First-principles data

half-Heusler GdPdBi by RPBE => V/N 27 Å^3/atom
marcasite-type FeSe2 (Pnnm) by r²SCAN+D3 => V/N 16 Å^3/atom [expt.: volume = 16.51 Å³/atom (148 K, diffraction)]
Dy4GaSbS9 (Aea2) by SCAN => V/N 22 Å^3/atom [expt.: volume = 21.73 Å³/atom (293 K, diffraction)]
yuanjiangite (AuSn) by OFR2 => V/N 23 Å^3/atom [expt.: volume = 22.35 Å³/atom (diffraction)]
calcium tetraborate (P2_1/c) by optB88-vdW => V/N 10 Å^3/atom
PdIn (Pm-3m) by BEEF-vdW => V/N 19 Å^3/atom
zinc blende ZnS (F-43m), geometry: r2SCAN by AFQMC (remark: in a supercell of 8 atoms, carried to the infinite crystal by the RPA) => V/N 20 Å^3/atom [expt.: volume = 19.09 Å³/atom (diffraction)]
lanthanum copper oxytelluride (P4/nmm) by r²SCANh => V/N 20 Å^3/atom
B33 HfPt (Cmcm) by MS2 => V/N 18 Å^3/atom [expt.: HfPt (Pm-3m): volume = 16.85 Å³/atom (diffraction)]
Mn3B4 (Immm) by vdW-DF3-opt2 => V/N 8 Å^3/atom [expt.: volume = 8.24 Å³/atom (diffraction)]
wurtzite beryllia by vdW-DF2 => V/N 7 Å^3/atom [expt.: volume = 6.90 Å³/atom (diffraction)]
LiF (Fm-3m) by PBEsol, at 300 K with vibrations, on the crystal relaxed again in that => V/N 8 Å^3/atom [expt.: volume = 8.17 Å³/atom (diffraction)]
magnesium antimonide (P-3m1) by HSEsol => V/N 26 Å^3/atom [expt.: volume = 26.18 Å³/atom (diffraction)]
Sc5Si3 (P6_3/mcm) by vdW-DF-cx => V/N 19 Å^3/atom
body-centered tetragonal indium by revPBE => V/N 28 Å^3/atom [expt.: volume = 26.02 Å³/atom (diffraction)]
LiEuPSe4 (Ama2) by DFT-LDA => V/N 23 Å^3/atom
1T-TiSe2 (P-3m1) by r²SCANh => V/N 23 Å^3/atom [expt.: volume = 21.60 Å³/atom (diffraction)]
monazite cerium(III) phosphate by LAK => V/N 13 Å^3/atom [expt.: volume = 12.45 Å³/atom (diffraction)]
aluminum molybdate (P2_1/c) by DFT (PBEsol) => V/N 15 Å^3/atom
gallium(III) phosphide by optB86b-vdW => V/N 21 Å^3/atom [expt.: volume = 20.24 Å³/atom (diffraction)]
molybdenum tribromide (Pmmn) by r2SCAN meta-GGA => V/N 31 Å^3/atom [expt.: volume = 28.70 Å³/atom (298 K, diffraction)]
Ba3InS4Cl (I4/mcm) by revPBE => V/N 30 Å^3/atom [expt.: volume = 27.93 Å³/atom (296 K, diffraction)]
Y2Mo4O15 (P21/c) by HSE06 hybrid DFT => V/N 16 Å^3/atom [expt.: volume = 15.79 Å³/atom (293 K, diffraction)]
dolomite (calcium magnesium carbonate) by AM05 => V/N 11 Å^3/atom [expt.: volume = 10.65 Å³/atom (diffraction)]